LiICl$_{6}$ (space group R$\bar{3}$) by r²SCAN+rVV10 → formation energy -0.7 eV per atom
GeSbCl (space group P3m1) by r²SCAN+rVV10 → formation energy -0.4 eV per atom
Li3Pt2Sb2 (space group R-3m), no spin by DFT (r2SCAN) → formation energy -0.6 eV per atom
ordered SiTe$_{0.5}$Se$_{1.5}$ (space group C2) by DFT (r2SCAN) → formation energy -0.4 eV per atom
CaZr3As4 (space group Pm-3m) by DFT (r2SCAN) → formation energy -1.3 eV per atom
NaUO3 (space group Pnma) by DFT (r2SCAN) → formation energy -3.1 eV per atom; vs experimental value: formation enthalpy = -1497.6 kJ/mol (298.15 K, solution calorimetry)
Sc$_{2}$Ni$_{4}$CdPb (space group P4/mmm) by DFT (r2SCAN) → formation energy -0.3 eV per atom
HfRu3B (space group Pm-3m) by DFT (r2SCAN) → formation energy -0.5 eV per atom
PdTe$_{3}$Se$_{2}$ (space group Cm), without spin polarization by r²SCAN+rVV10 → formation energy -0.2 eV per atom
CsAu3 (space group P63/mmc) by DFT (PBEsol) → formation energy 0.1 eV per atom
Li$_{3}$BaC$_{2}$ (space group C2/m) by DFT (PBEsol) → formation energy 0.0 eV per atom
KH (space group Fm-3m) by DFT (r2SCAN) → formation energy -0.3 eV per atom; vs experimental value: formation enthalpy = -57.74 kJ/mol, or -0.2992 eV/atom (powder, 298.15 K, National Bureau of Standards evaluation of thermochemical measurements)
Li2ThBr6 (space group P-31m) by r²SCAN+rVV10 → formation energy -1.8 eV per atom
Li$_{2}$SrNi$_{2}$N$_{2}$ (space group Cmmm) by r²SCAN+rVV10 → formation energy -0.5 eV per atom
Sc$_{2}$Au$_{2}$Sn (space group P4/mbm) by DFT (r2SCAN) → formation energy -0.8 eV per atom
LuCoC (space group P4$_{2}$/mmc) by r²SCAN+rVV10 → formation energy -0.4 eV per atom
LiPtH$_{3}$ (space group Pm$\bar{3}$m) by DFT (r2SCAN) → formation energy -0.4 eV per atom
CaAl$_{2}$P$_{2}$ (space group P6$_{3}$/mmc) by DFT (r2SCAN) → formation energy -0.9 eV per atom
ZnInPS (space group P$\bar{4}$2$_{1}$m) by hybrid DFT (HSE06) → formation energy -0.6 eV per atom
LiZn$_{4}$N$_{3}$ (space group P3m1) by DFT (r2SCAN) → formation energy -0.1 eV per atom
LiRaCl3 (space group R-3c) by DFT (PBEsol) → formation energy -2.3 eV per atom
NbZn2Al (space group P4/mmm) by DFT (r2SCAN) → formation energy -0.3 eV per atom
scandium carbodiimide (space group P6/mmm) by DFT (r2SCAN) → formation energy -0.8 eV per atom
GaOCl (space group Pca21) by r²SCAN+D4 → formation energy -1.8 eV per atom
NaCd$_{3}$ (space group Pm$\bar{3}$m) by DFT (PBE) → formation energy -0.1 eV per atom
Sr$_{2}$MnZnSb$_{2}$F$_{2}$ (space group P$\bar{4}$m2) by DFT (r2SCAN) → formation energy -2.0 eV per atom
KThPt$_{2}$Sb$_{2}$ (space group P$\bar{3}$m1) by DFT (r2SCAN) → formation energy -1.0 eV per atom
TaBe2 (space group Fd-3m) by DFT (r2SCAN) → formation energy -0.2 eV per atom
LiMg$_{2}$Cd (space group Fm$\bar{3}$m) by DFT (r2SCAN) → formation energy -0.2 eV per atom
Na2PbF6 (space group P-31m) by DFT (r2SCAN) → formation energy -2.6 eV per atom
LiPH$_{2}$S$_{2}$ (space group C2/m) by r²SCAN+D4 → formation energy -0.6 eV per atom
Be$_{2}$TaN$_{3}$ (space group P$\bar{3}$m1) by DFT (r2SCAN) → formation energy -1.1 eV per atom